Relaxed structures from a DFT study of Ni on Te's site in TeO2 (P41212)

They can include metastable forms and reference structures, such as a clean host or a free molecule. Learned potentials proposed many of the starting structures, and made any amorphous part.

A periodic cell (NiO32Te15, charge -3, net moment 1 μB), relaxed in HSE06 with forces of up to 0.19 eV/Å left:
48
Lattice="-9.6885 0 0 0 -9.6885 0 -4.8443 -4.8443 7.7035" pbc="T T T"
Te -4.676 -9.617 0.001
Te -9.586 -4.695 0.018
O -3.097 -6.037 0.514
O -8.001 -1.096 0.513
O -3.048 -1.149 0.548
O -8.124 -5.978 0.625
O -4.153 -8.445 1.371
O -4.119 -3.573 1.355
O -9.09 -3.534 1.404
O -9.211 -8.325 1.76
Te -2.537 -7.172 1.899
Te -7.509 -2.206 1.873
Te -7.685 -7.261 1.961
Te -2.522 -2.239 1.973
O -6.052 -5.516 2.346
O -10.856 -5.597 2.431
O -6.128 -10.345 2.451
O -11.078 -10.381 2.586
O -3.77 -11.475 3.304
O -8.591 -11.42 3.338
O -3.622 -6.605 3.296
O -8.404 -6.494 3.537
Te -5.018 -5.003 3.773
Te -9.863 -9.853 3.934
Te -5.008 -9.853 3.853
Te -9.858 -4.949 3.883
O -11.352 -3.597 4.229
O -6.63 -8.617 4.388
O -11.459 -8.445 4.39
O -6.58 -3.74 4.373
O -5.552 -6.239 5.094
O -5.497 -10.979 5.253
O -10.457 -6.005 5.308
O -10.397 -10.865 5.36
Te -7.085 -7.376 5.729
Te -12.207 -12.618 5.829
Te -7.058 -12.345 5.834
Te -12.035 -7.392 5.81
O -13.238 -4.492 5.867
O -13.278 -9.015 6.33
O -8.427 -8.983 6.313
O -8.406 -4.231 6.3
O -10.875 -13.047 7.103
O -5.99 -7.936 7.138
O -5.944 -12.853 7.183
O -10.877 -7.958 7.178
Ni -13.888 -13.884 7.672
Te -9.547 -9.544 7.691

A periodic cell (NiO32Te15, charge -4, net moment 2 μB), relaxed in HSE06 with forces of up to 0.13 eV/Å left:
48
Lattice="-9.6885 0 0 0 -9.6885 0 -4.8443 -4.8443 7.7035" pbc="T T T"
Ni -9.09 -9.012 0.023
Te -4.713 -9.61 0.088
O -3.387 -6.231 0.316
O -3.065 -1.209 0.53
O -8.079 -1.129 0.528
O -8.081 -5.973 0.657
O -4 -3.688 1.372
O -9.082 -3.584 1.365
O -4.262 -8.581 1.55
Te -2.391 -7.01 1.738
O -1.218 -5.528 1.722
O -9.25 -8.267 1.827
Te -7.56 -2.257 1.864
Te -7.678 -7.265 1.994
Te -2.498 -2.251 1.96
O -6.206 -10.37 2.45
O -5.959 -5.556 2.351
O -11.128 -10.337 2.633
O -3.8 -11.494 3.242
O -3.379 -6.36 3.22
O -8.667 -11.484 3.311
O -8.344 -6.453 3.567
Te -5.013 -9.863 3.785
Te -4.918 -5.027 3.77
Te -9.875 -9.828 3.951
Te -9.757 -4.893 3.986
O -11.334 -3.55 4.272
O -6.659 -8.634 4.386
O -11.315 -8.355 4.44
O -6.582 -3.857 4.487
O -5.402 -6.36 5.03
O -5.501 -11.017 5.162
O -10.409 -10.837 5.386
O -10.313 -5.922 5.444
Te -7.039 -7.365 5.721
Te -12.177 -12.562 5.843
Te -7.085 -12.34 5.828
Te -11.998 -7.352 5.865
O -13.224 -4.42 5.927
O -13.174 -8.924 6.335
O -8.467 -8.918 6.303
O -8.354 -4.133 6.497
O -5.997 -7.96 7.143
O -10.888 -12.981 7.161
O -5.951 -12.678 7.235
O -10.862 -7.835 7.274
Te -14.411 -9.602 7.684
Te -9.569 -9.548 7.681
